First-principles data

Within DFT-PBEsol, scandium(III) selenide (Sc2Se3) [P21/m] is found to have a volume per atom of 23.7 Å³/atom.
Within PET-OMat-S (machine-learned potential), GaN5Sc4 [Immm] is found to have a volume per atom of 11.2 Å³/atom.
Ta7W [P-4m2] was studied in DFT-PBEsol, where its volume per atom equals 17.8 Å³/atom.
Within DFT-r2SCAN, CrLi2NaO4 [I-42m] is found to have a volume per atom of 11.2 Å³/atom.
Within r2SCAN+rVV10, C3NH5Br [P-1] is found to have a volume per atom of 10.4 Å³/atom. As measured, it has a volume of 10.66 Å³/atom (100 K, diffraction).
Hg4S3Se [Pm] was studied in Stillinger-Weber (force field), where its volume per atom equals 25.8 Å³/atom.
Within DFT-PBEsol, Ge2S6SiSnTe2 [P1] is found to have a volume per atom of 26.9 Å³/atom.
N2TiV [P4/mmm] was studied in DFT-PBEsol, where its volume per atom equals 8.9 Å³/atom.